When PtS₂ (P3̄m1) (+1.6% equibiaxial strain in (0001), other strain components zero) is calculated with GFN1-xTB (tight binding) (remark: without LO-TO splitting), the highest Γ-point phonon frequency is 274 1/cm. As measured, PtS2 (P-3m1) has a highest zone-centre phonon of 343 cm⁻¹ (film, Raman).

When Zn5HgS3Te3 (P3m1) is calculated with Stillinger-Weber (force field) (remark: without LO-TO splitting), the highest Γ-point phonon frequency is 413 1/cm.

We ran GFN1-xTB (tight binding) on In₃GaN₃As (Amm2) (remark: without LO-TO splitting) and found that its highest Γ-point phonon frequency is 448 1/cm.

When LaIn₂BO₆ (R32) is calculated with MACE-MPA-0 (machine-learned potential) (remark: without LO-TO splitting), the highest Γ-point phonon frequency is 982 1/cm.

When orthorhombic tridymite (SiO₂) (C222₁) (+2% (001) biaxial strain) is calculated with DFT-PBE (remark: without LO-TO splitting), the highest Γ-point phonon frequency is 1214 1/cm. Measurements on unstrained SiO2 (P42/mnm) find a highest zone-centre phonon of 966.2 cm⁻¹ (Raman).

When PdCl₂ (C2/m) is calculated with r2SCAN+rVV10 (remark: without LO-TO splitting), the highest Γ-point phonon frequency is 323 1/cm.

We ran PET-MAD-S 1.6 (machine-learned potential) on SiGe (Pmna) (-3% biaxial strain in the (001) plane, other dimensions held) (remark: without LO-TO splitting) and found that its highest Γ-point phonon frequency is 526 1/cm. Experiment gives Si0.5Ge0.5 (diamond-type random alloy, Fd-3m) a highest zone-centre phonon of 490 cm⁻¹ (film, 300 K, Raman scattering).

We ran DFT-PBEsol on Ge₃N₄ (P31c) (-1.6% (0001) biaxial strain) (remark: without LO-TO splitting) and found that its highest Γ-point phonon frequency is 893 1/cm. In experiments on unstrained Ge3N4 (Fd-3m), the highest zone-centre phonon is 854 cm⁻¹ (polycrystal, Raman).